Computed values

ZnCo2O4 (Fd-3m); LAK; calculated VBM–CBM gap: 2.0 eV; vs experiment: ZnCo2O4 (Fd-3m): band gap 1.3 eV (film, x-ray photoemission and absorption with optical spectroscopy)
epsilon-FeSi (P213); optB88-vdW; V/N: 11 Å³ per atom